Indium-site iron (next to 4 As) in monoclinic In6As5Sb (space group C2, #5) (1 in 24) was studied in hybrid DFT (HSE06), where its calculated widest band gap in the vicinity of the Fermi level equals 0.762 eV, its net μ_spin per cell equals 5 Bohr magnetons and its maximum site-projected spin moment equals 3.667 Bohr magnetons.
Within hybrid DFT (HSE06), selenium-site sulfur (site 2 of 3) in monoclinic Na2GeSe3 (space group P21/c, #14) (1 in 12) is found to have a calculated widest band gap in the vicinity of the Fermi level of 2.731 eV and a calculated electronic gap between occupied and empty levels of 2.731 eV. As measured, undoped Na2GeSe3 (P21/c) has a band gap of 2.6 eV (absorption edge in optical transmission).
Within optB86b-vdW, rhombohedral La2PbSnO6 (lanthanum lead tin oxide) (space group R3, #146) is found to have a calculated widest band gap in the vicinity of the Fermi level of 2.736 eV and a calculated electronic gap between occupied and empty levels of 2.736 eV.
Within hybrid DFT (HSE06), monoclinic Zn3Mg2S4Te (space group Cm, #8) is found to have a calculated widest band gap in the vicinity of the Fermi level of 1.153 eV and a calculated electronic gap between occupied and empty levels of 1.153 eV.
monoclinic Zn5CdS5Se (space group Cm, #8) was studied in r2SCAN0, where its calculated widest band gap in the vicinity of the Fermi level equals 3.490 eV and its calculated electronic gap between occupied and empty levels equals 3.490 eV.
Within PBE0-1/3, Mn2GeBr6 (space group C2/m) is found to have a calculated widest band gap in the vicinity of the Fermi level of 5.072 eV, a calculated electronic gap between occupied and empty levels of 5.072 eV and a maximum site-projected spin moment of 4.596 Bohr magnetons.
Within DFT-PBEsol, Fe substituting for Si (site 5 of 5) in CaSi2O5 (space group P-1) (1 in 8) is found to have a calculated widest band gap in the vicinity of the Fermi level of 2.088 eV and a calculated electronic gap between occupied and empty levels of 0.478 eV.
Within DFT (r2SCAN), Mo2SeTe3 (space group P2/m) is found to have a calculated widest band gap in the vicinity of the Fermi level of 0.760 eV and a calculated electronic gap between occupied and empty levels of 0.760 eV.
tetradymite-type Sb2SeTe2 was studied in evGW0@r2SCAN, where its calculated widest band gap in the vicinity of the Fermi level equals 0.314 eV and its calculated electronic gap between occupied and empty levels equals 0.314 eV. Experimentally, it has a band gap of 0.34 eV (296 K, optical transmission).
ScGaN2 (space group Cm) was studied in r2SCAN0, where its calculated widest band gap in the vicinity of the Fermi level equals 4.006 eV and its calculated electronic gap between occupied and empty levels equals 4.006 eV.
Within HSEsol, germanium-site titanium in orthorhombic perovskite ZnGeO3 (25% Ti) is found to have a calculated widest band gap in the vicinity of the Fermi level of 4.522 eV and a calculated electronic gap between occupied and empty levels of 4.522 eV.
Within DFT (r2SCAN), neutral interstitial germanium in monoclinic SnGeO4 (space group C2/m, #12) (36-atom cell) is found to have a calculated widest band gap in the vicinity of the Fermi level of 2.050 eV and a calculated electronic gap between occupied and empty levels of 2.050 eV.
Selenium-site phosphorus (site 1 of 2) in a sheet of Ge4SSe2Te (1 in 8) was studied in DFT (r2SCAN) (remark: doubtful: it relaxed to a cell whose proportions differ from the given one's by over 8%), where its calculated widest band gap in the vicinity of the Fermi level equals 1.222 eV and its calculated electronic gap between occupied and empty levels equals 0.000 eV.
A neutral missing manganese atom in tetragonal MnSr2Si2O7 (space group P-421m, #113) (48-atom cell) was studied in r2SCAN+rVV10 (remark: doubtful), where its calculated widest band gap in the vicinity of the Fermi level equals 1.601 eV.
orthorhombic B3P2As (space group Pmm2, #25) was studied in DFT (r2SCAN), where its calculated widest band gap in the vicinity of the Fermi level equals 1.304 eV and its calculated electronic gap between occupied and empty levels equals 1.304 eV.
Within hybrid DFT (HSE06), Zn substituting for Ga (site 6 of 8) in Ga8P7As (space group P3m1) (1 in 24) is found to have a calculated widest band gap in the vicinity of the Fermi level of 1.710 eV and a calculated electronic gap between occupied and empty levels of 0.000 eV.
Within GW (G0W0@r2SCAN), gallium-site tungsten in chalcopyrite GaAgS2 (space group I-42d, #122) (1 in 10) is found to have a calculated widest band gap in the vicinity of the Fermi level of 1.395 eV and a calculated electronic gap between occupied and empty levels of 0.308 eV. Measurements on undoped GaAgS2 (I-42d) find a band gap of 2.7 eV.
Within r2SCANh, Sn substituting for Ca in CaWO4 (space group I41/a) (12.5% Sn) is found to have a calculated widest band gap in the vicinity of the Fermi level of 3.844 eV and a calculated electronic gap between occupied and empty levels of 3.844 eV.
Within hybrid DFT (HSE06), silicon-site germanium (4-fold site) in cubic Co3Si7 (cobalt silicide) (space group Im-3m, #229) (7.14% Ge) is found to have a calculated widest band gap in the vicinity of the Fermi level of 0.417 eV and a calculated electronic gap between occupied and empty levels of 0.417 eV.
Within hybrid DFT (HSE06), titanium-site germanium in LiNbO3-type TiMgO3 (space group R3c, #161) (1 in 8) is found to have a calculated widest band gap in the vicinity of the Fermi level of 4.993 eV and a calculated electronic gap between occupied and empty levels of 4.993 eV. Measurements on undoped TiMgO3 (geikielite, R-3) find a band gap of 3.7 eV.
Within DFT (r2SCAN), zinc-site gallium (next to 4 S) in rhombohedral Zn2Mg2S3Se (space group R3m, #160) (1 in 8) (remark: doubtful: the moment doesn't fit the electron count, so bands are partly filled on this k-mesh) is found to have a calculated widest band gap in the vicinity of the Fermi level of 1.608 eV and a calculated electronic gap between occupied and empty levels of 0.000 eV.
Within DFT-PBEsol, a neutral aluminum-on-arsenic antisite (site 3 of 5) in monoclinic In2Al3As5 (indium aluminum arsenide) (space group Cm, #8) (30-atom cell) (remark: doubtful: the moment doesn't fit the electron count, so bands are partly filled on this k-mesh) is found to have a calculated widest band gap in the vicinity of the Fermi level of 0.535 eV and a calculated electronic gap between occupied and empty levels of 0.000 eV.
Within HISS+SOC, zinc-site lead in LiNbO3-type TiZnO3 (space group R3c, #161) (1 in 8) is found to have a calculated widest band gap in the vicinity of the Fermi level of 3.537 eV and a calculated electronic gap between occupied and empty levels of 3.537 eV. Experimentally, undoped TiZnO3 (R-3) has a band gap of 3.1 eV.
Within hybrid DFT (HSE06), triclinic Pb7S2Se2Te3 (space group P-1, #2) is found to have a calculated widest band gap in the vicinity of the Fermi level of 0.879 eV and a calculated electronic gap between occupied and empty levels of 0.879 eV.
Within GW (G0W0@r2SCAN), indium-site aluminum in orthorhombic Sc3InGaN5 (scandium indium gallium nitride) (space group Imm2, #44) (1 in 5) is found to have a calculated widest band gap in the vicinity of the Fermi level of 2.051 eV and a calculated electronic gap between occupied and empty levels of 2.051 eV.
Within hybrid DFT (HSE06), monoclinic Cd3HgZn3Te7 (cadmium mercury zinc telluride) (space group Cm, #8) is found to have a calculated widest band gap in the vicinity of the Fermi level of 1.423 eV and a calculated electronic gap between occupied and empty levels of 1.423 eV.
Oxygen-site nitrogen (site 1 of 4) in monoclinic ScLiAs2O7 (space group C2, #5) (1 in 21) was studied in HSEsol, where its calculated widest band gap in the vicinity of the Fermi level equals 2.989 eV, its calculated electronic gap between occupied and empty levels equals 2.814 eV, its net μ_spin per cell equals 1 Bohr magnetons and its maximum site-projected spin moment equals 0.666 Bohr magnetons.
Mo substituting for Ta in Y2TaNbO8 (space group Cm) (1 in 4) was studied in vdW-DF-C09, where its calculated widest band gap in the vicinity of the Fermi level equals 2.474 eV and its calculated electronic gap between occupied and empty levels equals 0.290 eV.
monoclinic Zr2TiSn2Se10 (zirconium titanium tin selenide) (space group C2/m, #12) was studied in GW (G0W0@r2SCAN), where its calculated widest band gap in the vicinity of the Fermi level equals 0.825 eV and its calculated electronic gap between occupied and empty levels equals 0.825 eV.
Within r2SCAN+SOC, Ga substituting for Zn in MgCdZn2Te4 (space group Amm2) (1 in 8) is found to have a calculated widest band gap in the vicinity of the Fermi level of 0.908 eV and a calculated electronic gap between occupied and empty levels of 0.000 eV.
Within HSE06+D3(BJ), trigonal InGa3Al4Se8 (indium gallium aluminum selenide) (space group P3m1, #156) is found to have a calculated widest band gap in the vicinity of the Fermi level of 1.306 eV and a calculated electronic gap between occupied and empty levels of 1.306 eV.
K2CdO2 (space group Pbcn) was studied in hybrid DFT (HSE06), where its calculated widest band gap in the vicinity of the Fermi level equals 2.695 eV and its calculated electronic gap between occupied and empty levels equals 2.695 eV.